trigonal CdZnTe2 (P3m1, trigonal) was studied in GGA-PBEsol (remark: doubtful), where its mean high-frequency relative permittivity equals 9.015 and its directionally averaged long-wavelength refractive index equals 3.002.
InAlP2 (P-4m2) (-0.8% biaxial strain in the (001) plane) was studied in HSE06@PBE, where its computed minimum direct band gap equals 2.363 eV. Measurements on Al0.5In0.5P (alloy, F-43m) find a smallest direct gap of 2.61 eV (film, 6e+17 carriers per cm³, p-type cladding layer in laser structure, photoreflectance).
Within PET-MAD-S 1.6 (machine-learned potential), 10H-ZnS (P63mc) (+1.5% uniaxial strain along [0001]) is found to have a V/N of 19.7 Å³/atom. When unstrained ZnS (10-layer polytype, P63mc) is measured, the volume is 19.76 Å³/atom (diffraction).
Within MACE-MPA-0 (machine-learned potential), cubic Ge2SnZrO6 (Fm-3m, cubic) (remark: without LO-TO splitting) is found to have a highest-frequency Γ mode without LO–TO splitting of 861 cm⁻¹.
Within GGA-PBEsol, monoclinic Ge3Si3N8 (C2, monoclinic) is found to have a cell parameter a of 9.369 Å, a unit-cell edge length b of 6.641 Å, a unit-cell parameter c of 6.579 Å, a crystal density of 4.708 g/cm3, a ⟨dNN⟩ of 1.764 Å and a lattice angle β of the conventional cell of 134.5 deg.
Within r²SCAN, monoclinic NaFeSn2O6 (C2/c, monoclinic) (remark: not the ground state) is found to have a V/N of 13.8 Å³/atom.
Within PET-OMat-S (machine-learned potential), orthorhombic Hf3ZrO8 (Amm2, orthorhombic) is found to have a V/N of 11.3 Å³/atom.
Within RPBE, trigonal GaY2N3 (P3m1, trigonal) is found to have a V/N of 16.7 Å³/atom.